Calculated properties

formula & space group & system & method & result & measured \\
\hline
cubic GeTe & Fm-3m & - & DFT (PBEsol) & bulk modulus B 57 GPa & GeTe (R3m): bulk modulus = 49.9 GPa \\
HfZrI$_4$Cl$_4$ & No. 3 & - & DFT-LDA & calculated smallest direct gap 1.854 eV & - \\
Mg$_2$HgSeTe$_2$ & No. 156 & - & PW91 & calculated smallest direct gap 0.636 eV & - \\
NbWO$_4$ & No. 119 & - & DFT (PBEsol) & lowest zone-center optical phonon frequency (negative if imaginary) 141.9 cm-1 & - \\
ZrV$_2$N$_3$ & No. 164 & - & PET-OMAD-S (machine-learned potential) & single-crystal elastic constant C44 171.8 GPa & - \\
GeHfO3 & Amm2 & - & PET-OMAD-S (machine-learned potential) & volume per atom 13.6 Å3/atom & - \\
Al$_2$AsN & No. 8 & (010) plane strained biaxially by -0.5% & DFT (PBEsol) & volume per atom 15.5 Å3/atom & - \\
SnO & - & 2D sheet & DFT (PBE) & mean nearest-neighbour distance 2.128 angstrom; distance between the outermost atomic planes 2.729 angstrom; a-axis lattice constant 3.408 angstrom; mean distance d$_{avg}$ of the 5 nearest atoms from the Sn site 2.413 angstrom & - \\
BaHfGe & No. 129 & - & MACE-MPA-0 (machine-learned potential) & volume per atom 34.9 Å3/atom & - \\
CaCdO2 & P4/mmm & - & PET-OMAD-S (machine-learned potential) & lowest zone-center optical phonon frequency (negative if imaginary) 126.9 cm-1 & - \\
ilmenite-type ZnSnO$_3$ & - & - & DFT (PBEsol) & a-axis lattice constant 5.315 angstrom; lattice constant c 14.04 angstrom; density ρ 6.731 g/cm^3; mean nearest-neighbour distance 2.033 angstrom; shortest center-to-vertex distance in the O coordination polyhedron 2.029 angstrom; longest O bond length in the first coordination shell 2.284 angstrom & a = 5.284, c = 14.091 Å (powder, X-ray diffraction) \\
ordered Ga$_{0.6}$Al$_{0.4}$P & No. 160 & - & DFT-LDA & hole effective mass (harmonic mean over directions) 0.253 m₀ & - \\